Computed values

1. NiCoSe2O6 (space group P21/c, no. 14): r2SCAN largest atomic moment 2.55 μB, magnetisation 0.00 T, lead of parallel spins over the best other order -24 meV per magnetic atom
2. SnCo3MnTiSb (space group R3m, no. 160): r2SCAN largest atomic moment 3.66 μB, magnetisation 0.57 T, size of the spin polarisation at Fermi level 60 %, lead of parallel spins over the best other order 18 meV per magnetic atom
3. A15 trivanadium silicide (space group Pm-3n, no. 223): r2SCAN (remark: the magnetic order is undecided) largest atomic moment 0.18 μB, magnetisation 0.17 T, size of the spin polarisation at Fermi level 32 %, lead of parallel spins over the best other order 4 meV per magnetic atom
4. TlY2 (space group P63/mmc, no. 194): r2SCAN largest atomic moment 0.39 μB, magnetisation 0.13 T, size of the spin polarisation at Fermi level 80 %, lead of parallel spins over the best other order 18 meV per magnetic atom
5. iron(III) fluoride (space group Im-3, no. 204): r2SCAN+U largest atomic moment 4.08 μB, magnetisation 0.00 T, lead of parallel spins over the best other order -147 meV per magnetic atom [measured: FeF3 (Fd-3m): ordered moment 3.32 μB (for Fe, by neutron scattering); FeF3 (R-3c): saturation magnetisation 0.004 T (300 K, weak ferromagnetic moment)]
6. tungsten dioxide (space group P42/mnm, no. 136): r2SCAN+U largest atomic moment 1.01 μB, magnetisation 0.67 T, size of the spin polarisation at Fermi level 100 %, lead of parallel spins over the best other order 19 meV per magnetic atom
7. Fe2O3·2H2O (space group C2, no. 5): r2SCAN+U+rVV10 largest atomic moment 3.68 μB, magnetisation 0.00 T, lead of parallel spins over the best other order -283 meV per magnetic atom
8. CuBa2O2Cl2 (space group I4/mmm, no. 139): r2SCAN largest atomic moment 0.50 μB, magnetisation 0.00 T